Calculated properties

Formula & Symmetry & Theory & Result & measured \\
\hline
SrZrN2 & R-3m & r2SCANh & computed direct gap E_g^dir 1.72 eV; computed band gap in the presence of spin-orbit coupling 1.16 eV; density 5.92 g cm⁻³; decomposition energy (negative if stable) -88 meV atom⁻¹ & - \\
Ga3YCaO7 & Cmm2, No. 35 & HSE & computed direct gap E_g^dir 4.95 eV & - \\
PbTl2S2 & P-3m1, No. 164 & HSE & computed direct gap E_g^dir 0.76 eV; computed band gap in the presence of spin-orbit coupling 0.00 eV & - \\
AcSBr & P21/c, No. 14 & HSE & computed direct gap E_g^dir 4.37 eV; computed band gap in the presence of spin-orbit coupling 4.27 eV & - \\
CaSrSi & Pnma, No. 62 & HSE & computed direct gap E_g^dir 0.86 eV; computed band gap in the presence of spin-orbit coupling 0.85 eV; density 2.84 g cm⁻³; decomposition energy (negative if stable) -19 meV atom⁻¹ & - \\
Ca2NiWO6 & P21/c & HSE & computed direct gap E_g^dir 4.31 eV & - \\
RuNiY2O6 & P21/c, No. 14 & r²SCAN & computed direct gap E_g^dir 0.63 eV & - \\
wurtzite AlAs & P63mc & HSE & computed direct gap E_g^dir 2.55 eV & AlAs (F-43m): smallest direct gap = 3.02 eV (298 K, at zone centre) \\
MgCN2 & I-42d & HSE & computed direct gap E_g^dir 5.78 eV & - \\
Cu4CdGe2S7 & Cc & HSE & computed direct gap E_g^dir 1.56 eV; computed band gap in the presence of spin-orbit coupling 1.56 eV & - \\
ZnIn2GeO6 & R3 & HSE & computed direct gap E_g^dir 3.34 eV & - \\
Pb5Cu2(CO3)(SO4)3(OH)6 & Pmn21 & HSE & computed direct gap E_g^dir 4.34 eV & - \\
GaK3S3 & P21/c, No. 14 & HSE & computed direct gap E_g^dir 3.92 eV; computed band gap in the presence of spin-orbit coupling 3.82 eV; density 2.35 g cm⁻³; decomposition energy (negative if stable) 8 meV atom⁻¹ & - \\
cuprite (copper(I) oxide) & - & HSEsol & computed direct gap E_g^dir 2.05 eV; density 6.30 g cm⁻³; decomposition energy (negative if stable) -6 meV atom⁻¹ & band gap = 2.17 eV (cubic, 298 K), density = 6 g/cm³ (cubic) \\
post-perovskite PtCaO3 & - & HSE & computed direct gap E_g^dir 3.27 eV; density 8.29 g cm⁻³; decomposition energy (negative if stable) 12 meV atom⁻¹ & - \\
ZnHgSiS4 & I-4, No. 82 & HSE & computed direct gap E_g^dir 3.14 eV; computed band gap in the presence of spin-orbit coupling 2.86 eV & - \\
ordered In0.5Ga1.5O3 & P-1, No. 2 & HSE & computed direct gap E_g^dir 3.78 eV & In0.5Ga1.5O3 (alloy, monoclinic beta-Ga2O3 type (dominant), C2/m): band gap = 4.55 eV (film) \\
Mg2GaSbO6 & R3 & HSE & computed direct gap E_g^dir 4.61 eV; computed band gap in the presence of spin-orbit coupling 4.46 eV & - \\
ordered Mg0.75Cd0.25Te & P-4m2, No. 115 & HSE & computed direct gap E_g^dir 2.77 eV; computed band gap in the presence of spin-orbit coupling 2.49 eV & Mg0.75Cd0.25Te (alloy, F-43m): band gap = 2.8 eV (film) \\
SnZn2SiP4 & I-4, No. 82 & r²SCAN & computed direct gap E_g^dir 1.76 eV & - \\
zinc oxysulfate & P21/m, No. 11 & HSE & computed direct gap E_g^dir 5.68 eV & - \\
NaAgO & I4/mmm & HSE & computed direct gap E_g^dir 2.63 eV & - \\
Sc3YO6 & Ia-3, No. 206 & PBE0 & computed direct gap E_g^dir 6.24 eV; density 4.23 g cm⁻³; decomposition energy (negative if stable) 33 meV atom⁻¹ & - \\
ZrK2Ge2O7 & C2/c, No. 15 & HSE & computed direct gap E_g^dir 5.95 eV; density 4.03 g cm⁻³; decomposition energy (negative if stable) -44 meV atom⁻¹ & - \\